1. ZnS (P3m1), (11-20) in-plane biaxial strain of +1%: r2SCAN+rVV10 atomic volume 19.6 Å³ per atom; vs expt.: unstrained ZnS (8-layer polytype, P63mc): volume = 19.71 Å³/atom (diffraction)
2. K2BaMgP2 (P-4m2): PBEsol (remark: doubtful) mean high-frequency relative permittivity 6.891, directionally averaged long-wavelength refractive index 2.625
3. ScAl5N6 (P-4m2), +0.8% biaxial strain in the (110) plane: DD-RSH-CAM theoretical bandgap 4.60 eV
4. ordered Cd0.5Zn0.5GeBi2 (I-4), (001) in-plane biaxial strain of -1.5%: PBEsol atomic volume 32.3 Å³ per atom
5. V5Pt (Cmmm): SevenNet-0 (machine-learned potential) lowest zone-centre optic mode frequency (negative when imaginary) 67.75 1/cm
6. CaPb2SnTe4 (P2/m): optPBE-vdW arithmetic mean of the Voigt and Reuss shear moduli 22.74 GPa, VRH-averaged elastic modulus E 56.94 GPa, Poisson's ratio ν_H in the Hill approximation 0.252, longitudinal wave speed c_L in a polycrystal 3.256 km s⁻¹, speed of sound (shear waves, polycrystal) 1.874 km s⁻¹
7. Mg4AlSn (P4/mmm): PET-OMAD-S (machine-learned potential) ΔH_f -0.02 eV atom⁻¹
8. L12 Fe3Ga: PBEsol+DMFT largest lasting magnetic moment of any d shell in the paramagnetic regime 1.777 μB, largest instantaneous d-shell magnetic moment 2.324 μB